formula  symmetry  case  functional  result  expt.
F6NaPdTl2  I4/mmm, No. 139  neutral palladium self-interstitial (Pd_i), supercell size: 30 atoms  rev-vdW-DF2  electronic density of states near the Fermi level (within about 0.4 eV) 0.311 states/eV per atom  -
As2PY3  C2/m, No. 12  -  BEEF-vdW  electronic density of states near the Fermi level (within about 0.4 eV) 0.117 states/eV per atom  -
Hf5Zr2N7  I4/mmm  -  vdW-DF2  electronic density of states near the Fermi level (within about 0.4 eV) 0.341 states/eV per atom  -
Co4N  Pm-3m, No. 221  -  AM05  electronic density of states near the Fermi level (within about 0.4 eV) 1.256 states/eV per atom; near-E_F spin polarization -72.67 %; maximum spin magnetic moment on a single atom 1.911 μB  Co4N (Pm-3m): ordered moment 1.75 μB (film, for Co, 17 K, polarised neutron reflectivity at 0.5 T)
Ag3As2O8  P-1, No. 2  neutral lithium in an interstitial position (Li_i), supercell size: 26 atoms  r²SCAN  electronic density of states near the Fermi level (within about 0.4 eV) 0.292 states/eV per atom  -
AsScTe  P4/nmm, No. 129  germanium atom occupying an arsenic lattice site (Ge_As), 1 of 8 replaced  r²SCAN+SOC  electronic density of states near the Fermi level (within about 0.4 eV) 0.300 states/eV per atom  -
Au14MgMn  P4/mmm, No. 123  neutral gold vacancy (V_Au) (site 2 of 5), supercell size: 32 atoms  GGA-PBEsol  electronic density of states near the Fermi level (within about 0.4 eV) 0.358 states/eV per atom; near-E_F spin polarization -16.04 %; total spin magnetic moment of the cell 9.015 μB; maximum spin magnetic moment on a single atom 4.201 μB  -
CaGe2Ir2  I4/mmm, No. 139  platinum atom occupying an iridium lattice site (Pt_Ir), 1 of 10 replaced  TM  electronic density of states near the Fermi level (within about 0.4 eV) 0.305 states/eV per atom  -
Au3La2  I4/mmm, No. 139  -  LDA  electronic density of states near the Fermi level (within about 0.4 eV) 0.645 states/eV per atom  -
Ba2AuGa3Ge4  P-4m2  neutral Ga vacancy (4-fold site), 30-atom cell  HSEsol  electronic density of states near the Fermi level (within about 0.4 eV) 0.285 states/eV per atom  -
HfPt2Ni  P4/mmm  Au substituting for Ni, 25% Au  HSE  electronic density of states near the Fermi level (within about 0.4 eV) 0.358 states/eV per atom  -
Ge3PtTe4Y8  R-3m, No. 166  -  GGA-PBEsol  electronic density of states near the Fermi level (within about 0.4 eV) 0.418 states/eV per atom  -